| formula | symmetry | theory | volume [Å³/atom] | lab value |
|---|---|---|---|---|
| V<sub>6</sub>PtAl | Pm-3, cubic | PBEsol | 13.4 | - |
| ScAgTe2 | P-421m | AM05 | 25.6 | - |
| TiRhPdCu | Pmmm, orthorhombic | PET-OMat-S (machine-learned potential) | 14.0 | - |
| Ta<sub>3</sub>S<sub>2</sub> | I4/mmm, tetragonal | BEEF-vdW | 18.2 | Ta3S2 (Aem2): volume 18.05 Å³/atom (diffraction) |